crystal  space group  case  method  remark  result  experimental value
CrMn5GaGe  Amm2  [001]–[010] shear strain: +5.4%  DFT (PBEsol)  doubtful  net spin moment 0.77 μ_B/atom  -
MgZnO2  R-3m  (0001) in-plane biaxial strain of -4.5%  DFT (PBEsol)  -  cell volume per atom 8.9 Å^3/atom  -
TlI-type thallium(I) chloride  -  -  DFT (PBE)  -  ε(0) 21.2  TlCl (phase not stated): static permittivity 31.9 (298 K, static field)
mercury(II) hydride  P4_2/mnm  -  DFT (PBE)  -  calculated direct band gap 2.494 eV  -
W3MoSe8  Imm2  (001) in-plane biaxial strain of -0.5%  DFT (LDA)  -  hole effective mass (harmonic mean over directions) 0.829 m0  -
GaAlSb2  R3m  (0001) in-plane biaxial strain of -2.4%  DFT (PBEsol)  -  unit cell dimension a 4.239 angstrom; lattice constant c 21.55 angstrom; ρ_calc 5.053 g/cm³; ⟨d_NN⟩ 2.621 angstrom; minimum first-shell distance around Al 2.626 angstrom; maximum distance from Al to its first-shell neighbors 2.668 angstrom  -
NaInS2  R-3m  (0001) in-plane biaxial strain of +3%  DFT (LDA)  -  cell volume per atom 20.6 Å^3/atom  unstrained NaInS2 (R-3m): volume 20.76 Å³/atom (diffraction)
BiAuNAs  R3m  at 3 GPa  DFT (PBE)  -  DOS at E_F 0.663 states/eV per atom; average band velocity magnitude at E_F 3.732 10⁵ m/s  -
InAl3NAs3  Cm  (001) in-plane biaxial strain of +1%  DFT (PBEsol)  -  maximum distance from As to its first-shell neighbors 2.663 angstrom; relative change in the (001) interplanar spacing -1.177 %  -
RuCu  P-6m2  -  DFT (PBEsol)  -  DOS near E_F (about ±0.2 eV) 1.239 states/eV per atom; average band velocity magnitude at E_F 3.661 10⁵ m/s; orientationally averaged unscreened plasma frequency 7.321 eV; free-carrier plasma energy in the ab plane 7.926 eV; Drude plasma energy ħω_p along the c axis 5.931 eV; direction-averaged ρλ 4.615 10⁻¹⁶ Ω m²  -
WMoO4  Cmmm  at 8 GPa  DFT (PBEsol)  -  DOS near E_F (about ±0.2 eV) 0.273 states/eV per atom  -
HZO  R-3m  -  MACE-MPA-0 (machine-learned potential)  -  cell volume per atom 11.2 Å^3/atom  -
scandium tantalate  Cmc2_1  -  SevenNet-l3i5 (machine-learned potential)  -  wavenumber of the lowest-lying optical phonon at the Brillouin zone centre (negative if imaginary) 28.29 cm^-1  -
CeRhCd2In3  P-4m2  -  DFT (PBEsol)  doubtful  DOS near E_F (about ±0.2 eV) 1.262 states/eV per atom; spin polarization near the Fermi level 54.75 %  -
ZrSnS4  P2/m  -1% uniaxial strain along [001]  DFT (LDA)  without LO-TO splitting  ω_max(Γ) 339 cm^-1  -
Ca2TiSnO6  Pmm2  -  rigid-ion Morse (force field)  doubtful  wavenumber of the lowest-lying optical phonon at the Brillouin zone centre (negative if imaginary) 72.44 cm^-1  -
Li2ClI  R-3m  (10-10) in-plane biaxial strain of -2.4%  PET-MAD-S 1.6 (machine-learned potential)  -  energy difference ΔE with respect to the unstrained lattice 3.798 meV atom⁻¹; mean in-plane stress σ_∥ (positive = tensile) -1.155 GPa  -
TiO2-II  Pbcn  +2.4% biaxial strain in the (010) plane, other dimensions held  DFT (PBEsol)  -  energy difference ΔE with respect to the unstrained lattice 17.70 meV atom⁻¹; mean in-plane stress σ_∥ (positive = tensile) 11.66 GPa  -
Hf2N2O  Cc  -  WC  doubtful: it includes the strain energy of another functional's geometry  ΔH_f -2.21 eV per atom  -
SrMgSe2  P4/mmm  -  DFT (r2SCAN)  doubtful  electron effective mass 0.16 m0  -
B2 AuY  Pm-3m  -  MACE-MPA-0 (machine-learned potential)  -  cell volume per atom 23.5 Å^3/atom  volume 22.54 Å³/atom (diffraction)
sodium lutetium sulfide  R-3m  -  DFT (PBE)  -  unit cell dimension a 3.904 angstrom; lattice constant c 20.03 angstrom; ρ_calc 4.938 g/cm³; ⟨d_NN⟩ 2.755 angstrom; minimum first-shell distance around S 2.701 angstrom; maximum distance from S to its first-shell neighbors 2.916 angstrom  a = 3.887, c = 19.706 Å (diffraction)
aluminum monoxycarbide  P-6m2  at 3 GPa  PBE0@PBE  -  calculated direct band gap 3.727 eV  -
TiNbW2Co8  P3m1  (11-20) in-plane biaxial strain of +2.25%  vdW-DF-cx  -  calculated energy gap 0.00 eV  -